Calculated properties

beta-Ga₂Se₃ (space group Cc), +4.5% biaxial (010) strain at constant perpendicular cell length; PBEsol+D3; theoretical energy gap 0.88 eV [observed: unstrained Ga2Se3 (β, Cc): band gap 1.98 eV (300 K, indirect, optical absorption)]
Fe3Co4Ge (space group P4/mmm); PET-OMat-S (machine-learned potential); frequency of the lowest Γ-point optical mode (negative values denote imaginary frequencies) 123.9 cm^-1
RbK2ScBr6 (space group R3); HSE06; theoretical minimum direct energy gap 4.957 eV
NaIn₂I₃ (space group Immm); PBEsol; B_0 18 GPa
RuNO₂F₆ (space group Cmmm), at 6 gigapascals; MS1 (remark: doubtful: differences from other cells or methods may come from unequal k-meshes, smearings or other settings); largest local spin magnetic moment μ_spin 2.139 μB
GeP₂ (space group Pa-3); PET-OMAD-S (machine-learned potential); formation energy per atom 0.02 eV per atom
PdGa (space group Pm-3m); LAK; cell volume per atom 15.5 Å^3/atom [observed: PdGa (P213): volume 14.68 Å³/atom (295 K, diffraction)]
ordered In₀.₇₅Al₀.₂₅As (space group Pmm2); r2SCAN; mass density 5.173 g/cm^3; mean distance to the closest neighbouring atom 2.550 Å; unit-cell edge length a 4.237 Å; b lattice parameter 8.487 Å; length of lattice vector c 5.991 Å; mean Al-site bond distance (CN = 4) 2.483 Å
CaMg₂Bi₂ (space group P-3m1), under biaxial strain of +1.5% in the (0001) plane; r2SCAN; cell volume per atom 30.7 Å^3/atom [observed: unstrained CaMg2Bi2 (P-3m1): volume 29.57 Å³/atom (173 K, diffraction)]
rhombohedral BaTiO₃ (space group R3m); PET-OMat-S (machine-learned potential); cell volume per atom 13.6 Å^3/atom [observed: volume 12.84 Å³/atom (diffraction)]
PTe (space group I4/mmm); PBEsol; frequency of the lowest Γ-point optical mode (negative values denote imaginary frequencies) 88.85 cm^-1
NbTe (space group P-6m2); HSE12; theoretical energy gap 0.00 eV
SrCdAsI (space group R-3m), under biaxial strain of +2% in the (0001) plane; HSE06+D3(BJ) (remark: without LO-TO splitting); top zone-centre optical mode 187 cm^-1
ZnBiI (space group Cmcm), -0.8% strain applied along the [001] axis; r2SCAN+D3(BJ); frequency of the lowest Γ-point optical mode (negative values denote imaginary frequencies) 12.60 cm^-1
Sn₃Pb₂S₂Se₃ (space group Imm2); rev-vdW-DF2 (remark: doubtful: it includes the strain energy of another functional's geometry); formation energy per atom -0.54 eV per atom
BaNiGe (space group Pnma); r2SCAN; mass density 5.658 g/cm^3; mean distance to the closest neighbouring atom 2.592 Å; unit-cell edge length a 7.734 Å; b lattice parameter 4.193 Å; length of lattice vector c 9.726 Å; mean Ni-site bond distance (CN = 4) 2.386 Å [observed: a = 5.969, b = 4.195, c = 11.993 Å (293 K, diffraction, on the paper's own axes)]
HgSb₂S₄ (space group C2/m); PBEsol+D3(BJ) (remark: doubtful: it includes the strain energy of another functional's geometry); formation energy per atom -0.34 eV per atom
Th2N2Se (space group P-3m1), -1% uniaxial strain along [1-100]; r2SCAN; frequency of the lowest Γ-point optical mode (negative values denote imaginary frequencies) 97.61 cm^-1; one-third of the trace of the high-frequency dielectric tensor 7.403; direction-averaged n(0) 2.721
Na2ZnSiS2Se2 (space group Fmm2), -1.2% biaxial strain in the (010) plane; r2SCAN; cell volume per atom 23.8 Å^3/atom
AuPS₂ (space group Pm), under biaxial strain of +1% in the (100) plane; DD-r2SCANH; theoretical energy gap 1.72 eV
Ta₂NbMoP₄ (space group Pmm2); MACE-MPA-0 (machine-learned potential); formation energy per atom -0.82 eV per atom
3R-LaCuO₂, +2% strain applied along the [11-20] axis; LDA; strain energy per atom 2.668 meV per atom; stress along the uniaxial loading direction (positive for tension) 2.485 GPa
ZrW₂Mo₅ (space group I4/mmm), lattice parameters set to TaW₂Mo₅ values; r2SCAN; frequency of the lowest Γ-point optical mode (negative values denote imaginary frequencies) 127.3 cm^-1
TiPt2Se6 (space group P-3m1); HSE06+D3(BJ); DOS within ~0.2 eV of E_F 0.141 states/eV per atom